DFT results

Formula	Symmetry	Case	Functional	Volume [Å³ per atom]	experiment
Cs5LiSe3	P-62m, #189	under 2 GPa pressure	LDA	34	-
ordered InP0.25As0.5Sb0.25	R3m, #160	-1.5% biaxial strain parallel to (0001)	PBE	30	-
Sc3AlN4	C2/m	-	LDA	10	-
rhombohedral bismuth selenide	-	-	optB88-vdW	30	volume = 28.38 Å³/atom (diffraction)
SrSnPb2	P4/mmm, #123	under 0.5 GPa pressure	r²SCAN	30	-
ordered Sn0.5Ge0.5Te	Pmn21, #31	-	optB88-vdW	33	-
layered lithium cobalt oxide	-	+1% biaxial strain parallel to (0001)	PBE	8	unstrained LiCoO2 (R-3m): volume = 8.06 Å³/atom (diffraction)
Ruddlesden-Popper strontium orthotitanate	-	-	PET-OMAD-S (machine-learned potential)	13	volume = 13.58 Å³/atom (diffraction)
TiNb2MoCo8	P-4m2, #115	-	PBE	12	-
Ag3In	P-3m1, #164	-	vdW-DF	21	Ag3In (Pm-3m): volume = 17.79 Å³/atom (diffraction)
ordered MoS1.5Se0.5	P-3m1, #164	-	MACE-MPA-0+D3(BJ) (machine-learned potential)	18	-
ordered Ta0.5Nb0.5WAs4	Cm, #8	-3% biaxial strain parallel to (100)	PET-MAD-S 1.6 (machine-learned potential)	17	-
Zr2N2O	I4/mmm, #139	-	PBEsol	18	-
scandium aluminate (ScAlO3)	Cm, #8	-	SevenNet-l3i5 (machine-learned potential)	11	ScAlO3 (Pnma): volume = 9.30 Å³/atom (diffraction)
CuAu-ordered AlGaAs2	P-4m2	+3% biaxial strain in the (110) plane	PBE	24	-
ordered Mg0.25Cd0.25Zn0.5O	Cm, #8	+3% [010] uniaxial strain	PBEsol	13	-
PbGeC2	P-4m2	-	PBEsol	15	-
fluorite-type purple plague	-	under 3 GPa pressure	EAM (force field)	19	AuAl2 (Fm-3m) at ambient pressure: volume = 18.00 Å³/atom (diffraction)
sodium sulfide (Na2S)	P63/mmc, #194	-	r²SCAN	20	Na2S (Fm-3m): volume = 23.39 Å³/atom (diffraction)
SrCoOS	Pmmm, #47	under 6 GPa pressure	PBE	17	-
YSc2InN4	Pmm2, #25	-	PBEsol	12	-
Na9Ga4	Cmcm, #63	+1% biaxial strain parallel to (001)	PBEsol	26	-
cesium oxide (Cs2O)	R-3m, #166	+3% [1-100] uniaxial strain	PBE	40	unstrained Cs2O (R-3m): volume = 33.10 Å³/atom (diffraction)
zinc blende aluminum phosphide	F-43m, #216	-	GFN1-xTB (tight binding)	22	-